Simulation summary

| formula | space group | case | method | remark | result | experiment |
|---|---|---|---|---|---|---|
| fergusonite lanthanum niobate | - | biaxially strained by +1.2% in the (001) plane | HSE06 | - | calculated smallest direct gap 5.589 eV | unstrained LaNbO4 (monoclinic fergusonite, C2/c): band gap 4.35 eV (powder, UV-vis diffuse reflectance) |
| HfPbO4 | Cmmm | - | DSH | - | calculated smallest direct gap 3.193 eV | - |
| K2NaLiZn2S4 | C222, #21 | - | HISS | - | calculated smallest direct gap 3.789 eV | - |
| InBrI2 | Cm, #8 | - | LDA | - | calculated smallest direct gap 1.544 eV | - |
| Cs5AuCl4 | I4/mmm, #139 | - | TASK | - | calculated smallest direct gap 4.548 eV | - |
| Bi2Se2IBr | Pm, #6 | uniaxially strained by +0.8% along [001] | HSE06+D3 | - | calculated smallest direct gap 2.227 eV; energy relative to the unstrained cell 0.193 meV/atom; uniaxial stress, positive in tension 0.240 GPa | - |
| Si2CN4 | Aea2 | - | HSE06 | - | calculated smallest direct gap 5.846 eV | - |
| ZnGa2GeN4 | I-42m, #121 | - | PBEsol0 | - | calculated smallest direct gap 3.633 eV | ZnGa2GeN4 (alloy, P63mc): band gap 3.02 eV |
| InAl3AsSb3 | R3m | - | HSE06 | - | calculated smallest direct gap 0.399 eV; hole mass (harmonic mean over directions) 0.176 m_e; shear modulus (Hill average) 31.38 GPa; Young's modulus (Hill average) 79.25 GPa; elastic constant C11 101.2 GPa; elastic constant C12 33.72 GPa | - |
| Al2BP2As | I-4m2 | -1% uniaxial strain along [100] | r²SCAN | - | calculated smallest direct gap 1.041 eV | - |
| magnesium silicide | Fm-3m, #225 | biaxially strained by +1% in the (110) plane | HLE17 | - | calculated smallest direct gap 2.154 eV | unstrained Mg2Si (Fm-3m): smallest direct gap 2.17 eV (roughly, at 77 K, by reflectivity) |
| Hf2SnS3Se3 | P3m1, #156 | biaxially strained by -3% in the (0001) plane | BEEF-vdW | doubtful: the gap is so narrow that the bands may be crossed or inverted | calculated smallest direct gap 1.064 eV | - |
| SbNO | Cc, #9 | biaxially strained by +0.5% in the (001) plane | DD-r²SCANH | - | calculated smallest direct gap 4.102 eV | - |
| LaScCS | R3m, #160 | - | r²SCAN+SOC | - | calculated smallest direct gap 0.648 eV | - |
| TaSe2H | R3m, #160 | - | HSE06+D3 | - | calculated smallest direct gap 2.783 eV | - |
| Ga5P2As2Sb | R3m | at 3 GPa | r²SCANh | - | calculated smallest direct gap 0.818 eV | - |
| CdI2-type hafnium disulphide | - | +3.6% [1-100] uniaxial strain, lateral dimensions fixed | HSE06+D3(BJ) | - | calculated smallest direct gap 2.614 eV | - |
| NaGaSe2 | P-3m1, #164 | - | DSH | - | calculated smallest direct gap 2.435 eV | - |
| NaAgTe | P4/nmm, #129 | - | HSE06 | - | calculated smallest direct gap 1.227 eV | - |
| delafossite copper indium oxide | - | under +2.4% shear between [11-20] and [1-100] | HISS | - | calculated smallest direct gap 3.677 eV; energy relative to the unstrained cell 1.524 meV/atom; shear stress 1.508 GPa | - |
| Na4H2O2BrCl | Pm, #6 | uniaxially strained by -2% along [010] | CAM-B3LYP | - | calculated smallest direct gap 7.607 eV; energy relative to the unstrained cell 1.269 meV/atom; uniaxial stress, positive in tension -1.309 GPa | - |
| stannite BeCu2SnS4 | - | - | GGA-PBEsol | doubtful: the gap is so narrow that the bands may be crossed or inverted | calculated smallest direct gap 0.044 eV | - |
| α-SnS | Pnma | +3% biaxial strain in the (001) plane | GW (G0W0@r²SCAN) | - | calculated smallest direct gap 1.907 eV | unstrained SnS (orthorhombic, Pnma): smallest direct gap 1.3 eV (bulk) |
| LaYCN2O2 | P3m1 | at 10 GPa | TASK | - | calculated smallest direct gap 5.636 eV | - |